Computed values

According to r2SCAN+D3(BJ), a two-dimensional structure of YCl<sub>3</sub> (No. 12) (2 layers) has an electron affinity χ of 3.3 eV.
According to PBEsol+D3(BJ), a SiO<sub>2</sub>(0 1 0) slab (No. 9) (12.8 Å film) has an electron affinity χ of 4.1 eV. In the lab, SiO2 (amorphous) shows an electron affinity of 0.9 eV (298 K).
At the PW91 level, the (100) surface of In2GaAs3 (I-4m2) (4.2 Å film) shows an electron affinity χ of 3.9 eV.
According to HSE06, a two-dimensional structure of SnSSe (under +2.4% of biaxial strain in its plane) (remark: doubtful) has an electron affinity χ of 5.0 eV.
According to vdW-DF-C09, a two-dimensional structure of BP (No. 194) (3 layers) has an electron affinity χ of 5.3 eV.
At the vdW-DF-cx level, a two-dimensional structure of InTe (No. 160) (3 layers) (remark: doubtful) shows an electron affinity χ of 4.2 eV.
At the PBE level, a B1 PbS(0 0 1) slab (12.1 Å film) shows an electron affinity χ of 3.1 eV. As measured, PbS (Fm-3m) has an electron affinity of 4.6 eV (300 K).
According to PBEsol, a LiBiO<sub>3</sub>(11-20) slab (No. 167) (5.4 Å film) has an electron affinity χ of 6.5 eV.
At the PBE+D3(BJ) level, a two-dimensional structure of Bi<sub>2</sub>InSbTe<sub>6</sub> (remark: doubtful) shows an electron affinity χ of 4.5 eV.
According to r2SCAN+D3(BJ), a two-dimensional structure of SnGeS<sub>4</sub> (No. 88) (2 layers) has an electron affinity χ of 4.5 eV.
At the PBE+D3(BJ) level, a neutral tin antisite on the selenium site (Sn<sub>Se</sub>) in a sheet of SnSe<sub>2</sub> (under +0.5% of biaxial strain in its plane, 36-atom cell) (remark: doubtful) shows an electron affinity χ of 5.1 eV.
At the PBE0@PBE level, a two-dimensional structure of BiSbS<sub>3</sub> (No. 160) (2 layers) (remark: doubtful) shows an electron affinity χ of 4.8 eV.
At the PBEsol level, a Cd<sub>3</sub>STe<sub>2</sub>(1 0 0) slab (No. 119) (6.8 Å film) shows an electron affinity χ of 4.2 eV.
According to vdW-DF-cx, a two-dimensional structure of α-GeSe (No. 62) (4 layers) has an electron affinity χ of 3.8 eV. When GeSe (Pnma) is measured, the electron affinity is 4.27 eV (ionisation energy less the band gap).
At the PBE+D3(BJ) level, a two-dimensional structure of MgZnCl<sub>4</sub> (No. 12) (2 layers) shows an electron affinity χ of 3.4 eV.
At the PBEsol level, the (001) surface of CdCl2 (Pnnm) (9.7 Å film) shows an electron affinity χ of 4.9 eV.
At the PBEsol level, the (100) surface of Al2B3N5 (C2) (9.4 Å film) shows an electron affinity χ of 2.2 eV.
According to LAK, a Si-XII(11-20) slab (7.1 Å film, hydrogen-capped) has an electron affinity χ of 3.2 eV.
At the PBEsol level, the (110) surface of chalcopyrite CuGaSe2 (I-42d) (4.0 Å film) shows an electron affinity χ of 3.7 eV. Experiment gives CuGaSe2 (I-42d) an electron affinity of 4 eV.
At the LDA level, a ZrTiO<sub>4</sub>(0 1 0) slab (No. 7) (14.9 Å film) shows an electron affinity χ of 4.6 eV.
At the PBE level, a HfSnO<sub>4</sub>(0 1 0) slab (No. 65) (6.9 Å film) shows an electron affinity χ of 4.9 eV.
At the PBE level, a two-dimensional structure of CaCdBr<sub>4</sub> shows an electron affinity χ of 4.1 eV.
According to PBEsol, a chromium substitutional on tungsten (Cr<sub>W</sub>) in a sheet of WSSe (14.3% Cr) (remark: doubtful) has an electron affinity χ of 3.7 eV.
At the r²SCAN level, a vacancy-ordered double perovskite Cs<sub>2</sub>PtBr<sub>6</sub>(1 1 0) slab (15.0 Å film) shows an electron affinity χ of 5.1 eV.
At the PBE level, an Al<sub>3</sub>As<sub>2</sub>Sb(11-20) slab (No. 156) (4.1 Å film) shows an electron affinity χ of 3.5 eV.
At the r²SCAN level, a NaReO<sub>4</sub>(0 0 1) slab (No. 88) (5.8 Å film) shows an electron affinity χ of 4.3 eV.
According to HSE06@PBE, a CsCNS(1 0 0) slab (No. 62) (12.3 Å film) has an electron affinity χ of 1.1 eV.
At the HSE06 level, an InGa<sub>3</sub>AlP<sub>5</sub>(11-20) slab (No. 160) (3.9 Å film) shows an electron affinity χ of 3.4 eV.
At the revTPSS level, a sheet of GeSb2Se4 (R3m) (1 layer) (remark: doubtful) shows an electron affinity χ of 5.6 eV.
At the PBEsol level, a chalcopyrite-type ZnSnP<sub>2</sub>(1 1 0) slab (7.9 Å film) shows an electron affinity χ of 4.5 eV. In the lab, ZnSnP2 (chalcopyrite, I-42d) shows an electron affinity of 4.25 eV.
According to HSE06, a rock-salt NaI(1 1 0) slab (11.3 Å film) has an electron affinity χ of 2.1 eV. Experimentally, NaI (Fm-3m) has an electron affinity of 1.5 eV.
According to rev-vdW-DF2, a SnSiO<sub>4</sub>(0 1 0) slab (No. 65) (9.7 Å film) has an electron affinity χ of 5.8 eV.